r2SCAN meta-GGA run on ZnMnSe2 (P-4m2) finished: V/N = 24 Å^3/atom
r2SCAN+U run on K2FeVO5 (C2) finished: V/N = 18 Å^3/atom
DFT (PBE) run on scandium dioxide (P4₂/mnm) finished: V/N = 13 Å^3/atom
r2SCAN meta-GGA run on Ag3TeI (R3) finished: V/N = 27 Å^3/atom
r2SCAN meta-GGA run on MgO₆PoSr₂ (P2₁/c) finished: V/N = 13 Å^3/atom
r2SCAN meta-GGA run on B₂LaO₆Ti (P1̄) finished: V/N = 11 Å^3/atom
DFT (PBE) run on BBe₂CuS₄ (I4̄) finished: V/N = 14 Å^3/atom
r2SCAN meta-GGA run on CsF₄Mn (P4/n) finished: V/N = 17 Å^3/atom [experimental value: volume 17.45 Å³/atom (293 K, diffraction)]